Calculated properties

Experiment gives unstrained PbCsBrCl2 (alloy, Pnma) a band gap of 2.88 eV. At the DFT (PBEsol) level, PbCsBrCl2 [#123] (+1.5% uniaxial strain along [001]) shows a theoretical lowest direct band-gap energy E_dir of 1.505 eV.
At the DFT (PBEsol) level, SnGeSi2O8 [Pm] (+2% biaxial strain in the (010) plane) shows a theoretical lowest direct band-gap energy E_dir of 1.746 eV.
According to PBEsol+D3(BJ), nitratine (sodium nitrate) [#167] has a theoretical lowest direct band-gap energy E_dir of 3.312 eV.
According to LDA (VWN), Sb2Se2Te [#166] (-1% uniaxial strain along [1-100]) (remark: doubtful: the gap is so narrow that the bands may be crossed or inverted) has a theoretical lowest direct band-gap energy E_dir of 0.066 eV.
At the HSE06@PBE level, AlGaN2 [#123] shows a theoretical lowest direct band-gap energy E_dir of 3.446 eV.
According to rev-vdW-DF2, Nb4Li2O11 [#12] has a theoretical lowest direct band-gap energy E_dir of 2.713 eV.
According to DFT (PBEsol), Cd3SeTe2 [#8] has a theoretical lowest direct band-gap energy E_dir of 0.473 eV.
According to vdW-DF-C09, MgGa2SiO6 [P-6m2] has a theoretical lowest direct band-gap energy E_dir of 0.635 eV.
As measured, BN (hexagonal layered, P63/mmc) has a smallest direct gap of 6.36 eV (film, 300 K, photocurrent excitation spectroscopy). At the HSE06 hybrid DFT level, c-boron nitride shows a theoretical lowest direct band-gap energy E_dir of 10.47 eV.
According to r2SCAN meta-GGA, Ti2ZrBa3O9 [#123] has a theoretical lowest direct band-gap energy E_dir of 2.355 eV.
At the HSE06@PBE level, W4S3Se5 [#156] (-1% biaxial strain in the (0001) plane) shows a theoretical lowest direct band-gap energy E_dir of 1.573 eV.
Experiment gives ZrO2 (monoclinic, P21/c) a smallest direct gap of 5.3 eV (electron energy loss spectroscopy). According to HSE06@PBE, ZrO2 [Pca21] has a theoretical lowest direct band-gap energy E_dir of 6.039 eV.
When PtS (tetragonal, B17, P42/mmc) is measured, the band gap is 0.64 eV (polycrystal, thermal gap, p-type). At the HSE06@PBE level, tetragonal platinum(II) sulfide (+1.8% shear strain between [110] and [001]) shows a theoretical lowest direct band-gap energy E_dir of 1.603 eV.
At the HSE06@PBE level, a nanosheet of W2Se3S shows a theoretical lowest direct band-gap energy E_dir of 2.198 eV.
At the HSE06@PBE level, GeSiO4 [#82] shows a theoretical lowest direct band-gap energy E_dir of 6.774 eV.
At the DFT (PBEsol) level, wurtzite SiGe [P63mc] (+2.4% uniaxial strain along [11-20], other dimensions held) (remark: doubtful: the gap is so narrow that the bands may be crossed or inverted) shows a theoretical lowest direct band-gap energy E_dir of 0.119 eV.